When Sc2O3 (Ia-3) is measured, the thermal conductivity is 16.5 W/(m K) (single crystal). Within DFT-r2SCAN, Sc2O3 (space group Pbcn) (temperature: 300) is found to have a lattice thermal conductivity along the most conductive direction at room temperature (BTE, r2SCAN) of 10.00 W/m-K, a Tr(κL)/3 of the isotopically pure material at room temperature (BTE, r2SCAN functional) of 9.41 W/m-K, a r2SCAN BTE 4ph share of heat-carrying phonon scattering at room temperature of 3.2 %, a phonon MFP at 50% of cumulative κL at room temperature from the Boltzmann transport equation with r2SCAN of 37.6 nm, a κ_lat along the a axis at room temperature from the phonon Boltzmann equation in r2SCAN of 9.24 W/m-K and a lattice thermal conductivity along the b axis at room temperature (BTE, r2SCAN) of 10.00 W/m-K.
monoclinic MgMn₄Be₁₀As₁₀ (space group #12) (temperature: 300) was studied in DFT-r2SCAN (remark: without scattering by spins), where its lattice thermal conductivity along the most conductive direction at room temperature (BTE, r2SCAN) equals 3.57 W/m-K, its Tr(κL)/3 of the isotopically pure material at room temperature (BTE, r2SCAN functional) equals 3.26 W/m-K, its κ_lat along the a axis at room temperature from the phonon Boltzmann equation in r2SCAN equals 3.57 W/m-K, its lattice thermal conductivity along the b axis at room temperature (BTE, r2SCAN) equals 3.38 W/m-K and its lattice thermal conductivity κL in the c direction at room temperature from the phonon BTE with the r2SCAN functional equals 2.83 W/m-K.
Dy3BiO3 (space group P-1) (temperature: 300) was studied in DFT-r2SCAN, where its lattice thermal conductivity along the most conductive direction at room temperature (BTE, r2SCAN) equals 4.65 W/m-K, its Tr(κL)/3 of the isotopically pure material at room temperature (BTE, r2SCAN functional) equals 3.75 W/m-K, its r2SCAN BTE 4ph share of heat-carrying phonon scattering at room temperature equals 3.7 %, its phonon MFP at 50% of cumulative κL at room temperature from the Boltzmann transport equation with r2SCAN equals 53.5 nm, its κ_lat along the a axis at room temperature from the phonon Boltzmann equation in r2SCAN equals 4.62 W/m-K and its lattice thermal conductivity along the b axis at room temperature (BTE, r2SCAN) equals 4.39 W/m-K.
triclinic NaMoO₂ (space group #2) (temperature: 300) was studied in DFT-r2SCAN, where its lattice thermal conductivity along the most conductive direction at room temperature (BTE, r2SCAN) equals 13.32 W/m-K, its Tr(κL)/3 of the isotopically pure material at room temperature (BTE, r2SCAN functional) equals 10.73 W/m-K, its r2SCAN BTE 4ph share of heat-carrying phonon scattering at room temperature equals 11.3 %, its phonon MFP at 50% of cumulative κL at room temperature from the Boltzmann transport equation with r2SCAN equals 39.2 nm, its κ_lat along the a axis at room temperature from the phonon Boltzmann equation in r2SCAN equals 13.28 W/m-K and its lattice thermal conductivity along the b axis at room temperature (BTE, r2SCAN) equals 12.15 W/m-K.
monoclinic Ba₂SrC₄N₂ (space group #14) (temperature: 300) was studied in DFT-r2SCAN, where its lattice thermal conductivity along the most conductive direction at room temperature (BTE, r2SCAN) equals 1.38 W/m-K, its Tr(κL)/3 of the isotopically pure material at room temperature (BTE, r2SCAN functional) equals 1.29 W/m-K, its r2SCAN BTE 4ph share of heat-carrying phonon scattering at room temperature equals 23.0 %, its phonon MFP at 50% of cumulative κL at room temperature from the Boltzmann transport equation with r2SCAN equals 12.3 nm, its κ_lat along the a axis at room temperature from the phonon Boltzmann equation in r2SCAN equals 1.22 W/m-K and its lattice thermal conductivity along the b axis at room temperature (BTE, r2SCAN) equals 1.26 W/m-K.
orthorhombic YOsBeB (space group #33) (temperature: 300) was studied in DFT-r2SCAN, where its lattice thermal conductivity along the most conductive direction at room temperature (BTE, r2SCAN) equals 18.36 W/m-K, its Tr(κL)/3 of the isotopically pure material at room temperature (BTE, r2SCAN functional) equals 17.18 W/m-K, its r2SCAN BTE 4ph share of heat-carrying phonon scattering at room temperature equals 6.0 %, its phonon MFP at 50% of cumulative κL at room temperature from the Boltzmann transport equation with r2SCAN equals 84.4 nm, its κ_lat along the a axis at room temperature from the phonon Boltzmann equation in r2SCAN equals 18.36 W/m-K and its lattice thermal conductivity along the b axis at room temperature (BTE, r2SCAN) equals 14.87 W/m-K.
Within DFT-r2SCAN, cubic CoIr₂Se₄ (space group #227) (temperature: 300) (remark: without scattering by spins) is found to have a lattice thermal conductivity along the most conductive direction at room temperature (BTE, r2SCAN) of 15.87 W/m-K, a Tr(κL)/3 of the isotopically pure material at room temperature (BTE, r2SCAN functional) of 16.25 W/m-K, a κ_lat along the a axis at room temperature from the phonon Boltzmann equation in r2SCAN of 15.87 W/m-K, a lattice thermal conductivity along the b axis at room temperature (BTE, r2SCAN) of 15.87 W/m-K and a lattice thermal conductivity κL in the c direction at room temperature from the phonon BTE with the r2SCAN functional of 15.87 W/m-K.
Experimentally, GaP (F-43m) has a thermal conductivity of 110 W/(m K) (300 K). hexagonal GaP (temperature: 300) was studied in DFT-r2SCAN, where its lattice thermal conductivity along the most conductive direction at room temperature (BTE, r2SCAN) equals 111.47 W/m-K, its Tr(κL)/3 of the isotopically pure material at room temperature (BTE, r2SCAN functional) equals 120.00 W/m-K, its r2SCAN BTE 4ph share of heat-carrying phonon scattering at room temperature equals 18.8 %, its phonon MFP at 50% of cumulative κL at room temperature from the Boltzmann transport equation with r2SCAN equals 1090.1 nm, its κ_lat along the a axis at room temperature from the phonon Boltzmann equation in r2SCAN equals 111.47 W/m-K and its lattice thermal conductivity along the b axis at room temperature (BTE, r2SCAN) equals 111.47 W/m-K.
Within r2SCAN+rVV10, zinc-blende GeSi (temperature: 300) is found to have a lattice thermal conductivity along the most conductive direction at room temperature (BTE, r2SCAN) of 136.47 W/m-K, a Tr(κL)/3 of the isotopically pure material at room temperature (BTE, r2SCAN functional) of 203.34 W/m-K, a r2SCAN BTE 4ph share of heat-carrying phonon scattering at room temperature of 12.0 %, a phonon MFP at 50% of cumulative κL at room temperature from the Boltzmann transport equation with r2SCAN of 848.6 nm, a κ_lat along the a axis at room temperature from the phonon Boltzmann equation in r2SCAN of 136.47 W/m-K and a lattice thermal conductivity along the b axis at room temperature (BTE, r2SCAN) of 136.47 W/m-K.
rhombohedral In₆MoO₁₂ (space group #148) was studied in DFT-r2SCAN, where its lattice thermal conductivity along the most conductive direction at room temperature (BTE, r2SCAN) equals 2.48 W/m-K.
Within DFT-r2SCAN, Tb2Pd2O7 (space group Fd-3m) (temperature: 300) is found to have a lattice thermal conductivity along the most conductive direction at room temperature (BTE, r2SCAN) of 11.56 W/m-K, a Tr(κL)/3 of the isotopically pure material at room temperature (BTE, r2SCAN functional) of 11.60 W/m-K, a r2SCAN BTE 4ph share of heat-carrying phonon scattering at room temperature of 6.0 %, a phonon MFP at 50% of cumulative κL at room temperature from the Boltzmann transport equation with r2SCAN of 182.9 nm, a κ_lat along the a axis at room temperature from the phonon Boltzmann equation in r2SCAN of 11.56 W/m-K and a lattice thermal conductivity along the b axis at room temperature (BTE, r2SCAN) of 11.56 W/m-K.
Within DFT-r2SCAN, monoclinic LiAgCdSnSe₂S₂ (space group #5) (temperature: 300) is found to have a lattice thermal conductivity along the most conductive direction at room temperature (BTE, r2SCAN) of 1.91 W/m-K, a Tr(κL)/3 of the isotopically pure material at room temperature (BTE, r2SCAN functional) of 1.71 W/m-K, a 4ph share of heat-carrying phonon scattering at room temperature in r2SCAN of 23 %, a phonon MFP at 50% of cumulative κL at room temperature from the Boltzmann transport equation with r2SCAN of 63.0 nm, a κ_lat along the a axis at room temperature from the phonon Boltzmann equation in r2SCAN of 1.62 W/m-K and a lattice thermal conductivity along the b axis at room temperature (BTE, r2SCAN) of 1.63 W/m-K.
Within DFT-r2SCAN, orthorhombic AgCuB₂Se₄ (space group #17) is found to have a lattice thermal conductivity along the most conductive direction at room temperature (BTE, r2SCAN) of 1.46 W/m-K.
iron pyrite (FeS₂) was studied in DFT-r2SCAN, where its lattice thermal conductivity along the most conductive direction at room temperature (BTE, r2SCAN) equals 42.59 W/m-K.
Within DFT-r2SCAN, AuAlO2 (space group R-3m) (temperature: 300) is found to have a lattice thermal conductivity along the most conductive direction at room temperature (BTE, r2SCAN) of 40.02 W/m-K, a Tr(κL)/3 of the isotopically pure material at room temperature (BTE, r2SCAN functional) of 38.21 W/m-K, a r2SCAN BTE 4ph share of heat-carrying phonon scattering at room temperature of 12.5 %, a phonon MFP at 50% of cumulative κL at room temperature from the Boltzmann transport equation with r2SCAN of 47.1 nm, a κ_lat along the a axis at room temperature from the phonon Boltzmann equation in r2SCAN of 40.02 W/m-K and a lattice thermal conductivity along the b axis at room temperature (BTE, r2SCAN) of 40.02 W/m-K.
Within DFT-r2SCAN, tetragonal GaAl₂N₃ (space group #119) (temperature: 300) is found to have a lattice thermal conductivity along the most conductive direction at room temperature (BTE, r2SCAN) of 150.99 W/m-K, a Tr(κL)/3 of the isotopically pure material at room temperature (BTE, r2SCAN functional) of 134.27 W/m-K, a r2SCAN BTE 4ph share of heat-carrying phonon scattering at room temperature of 1.9 %, a phonon MFP at 50% of cumulative κL at room temperature from the Boltzmann transport equation with r2SCAN of 244.1 nm, a κ_lat along the a axis at room temperature from the phonon Boltzmann equation in r2SCAN of 150.99 W/m-K and a lattice thermal conductivity along the b axis at room temperature (BTE, r2SCAN) of 150.99 W/m-K.